DFT results

1. Cd3STe2 in Imm2, -3% biaxial strain in the (001) plane: r2SCAN meta-GGA volume per atom 31.0 Å³ per atom
2. Hf3C2 in P-3m1: HSE06 hybrid DFT volume per atom 14.9 Å³ per atom
3. CsAlTe2 in Ama2: HSE06 hybrid DFT volume per atom 48.0 Å³ per atom
4. ordered Hf0.5Ti0.5Pd2 in Cmmm: DFT (PBEsol) volume per atom 15.7 Å³ per atom
5. HfTi2PdNi3As4 in Pm: MS-B86bl volume per atom 15.4 Å³ per atom
6. BiGaO2S in P4mm: DFT-LDA volume per atom 15.9 Å³ per atom
7. Lu2ZnNi2 in Immm, -4.5% uniaxial strain along [100]: PET-OMat-S (machine-learned potential) volume per atom 17.4 Å³ per atom
8. Y2AuCu in Pmc21: r2SCAN+D3(BJ) volume per atom 22.4 Å³ per atom
9. lead molybdenum oxide in I41/a, at 16 GPa: r2SCAN meta-GGA volume per atom 12.8 Å³ per atom; vs experimental value: PbMoO4 (I41/a) at ambient pressure: volume 14.88 Å³/atom (diffraction)
10. NbBAsO in P4/nmm: SCAN+rVV10 volume per atom 12.7 Å³ per atom
11. AgGa in Pm-3m: GAM volume per atom 18.3 Å³ per atom; vs experimental value: volume 15.94 Å³/atom (diffraction)
12. ScGa2 in P6/mmm: revTPSS volume per atom 17.0 Å³ per atom; vs experimental value: ScGa2 (Imma): volume 18.06 Å³/atom (diffraction)
13. C10H4Cl2N4Te4 in P21/c: rVV10 volume per atom 15.8 Å³ per atom
14. TiAuAl in P63/mmc, -0.75% biaxial strain in the (10-10) plane: MS-PBEl volume per atom 16.1 Å³ per atom
15. MgCd3SeTe3 in P3m1: DFT (PBEsol) volume per atom 32.5 Å³ per atom
16. C8H12N4 in P-1: PET-MAD-S 1.6+D3(BJ) (machine-learned potential) volume per atom 9.5 Å³ per atom; vs experimental value: volume 9.86 Å³/atom (183 K, diffraction)
17. La2Rh4PdBi3 in P-4m2: HISS volume per atom 21.7 Å³ per atom
18. Mo5Ge3 in I4/mcm, -2.25% uniaxial strain along [110]: DFT (PBEsol) volume per atom 14.7 Å³ per atom
19. Ag7Ge in Fm-3m: PET-OMAD-S (machine-learned potential) volume per atom 16.7 Å³ per atom
20. Pb2Sn2S3Te in Pmm2: DFT (PBEsol) volume per atom 26.8 Å³ per atom
21. Ta2Mn3Al in P4/mmm, -1.2% biaxial strain in the (110) plane: MACE-MPA-0 (machine-learned potential) volume per atom 13.7 Å³ per atom
22. In6S7 in P21/m: DFT (PBEsol) volume per atom 22.5 Å³ per atom; vs experimental value: volume 22.86 Å³/atom (diffraction)
23. sodium sulfhydrate in Cmme: rev-vdW-DF2 (remark: doubtful: it relaxed to a cell whose proportions differ from the given one's by over 8%) volume per atom 19.0 Å³ per atom
24. ordered Hg0.4Mg0.6Se in R3m: DFT (PBEsol) volume per atom 27.3 Å³ per atom
25. Y2AlCo3 in R-3m: MS2 volume per atom 15.6 Å³ per atom
26. MgLa2ZrO6 in R-3: GAM volume per atom 13.7 Å³ per atom
27. Ti4InN2S in P-6m2, -2.4% biaxial strain in the (11-20) plane: DFT (PBEsol) volume per atom 12.5 Å³ per atom
28. NaLi3Au4Br8 in R-3m: r2SCAN meta-GGA volume per atom 27.7 Å³ per atom
29. Si2CAs4 in Aea2: DFT (PBEsol) volume per atom 23.0 Å³ per atom
30. Sr2BiSbO2Te3 in Cm: r2SCAN meta-GGA volume per atom 28.2 Å³ per atom
31. CrIn in Fd-3m: WC volume per atom 17.6 Å³ per atom
32. Pd6SbTe2 in I4mm, at 5 GPa: HSE06 hybrid DFT volume per atom 18.2 Å³ per atom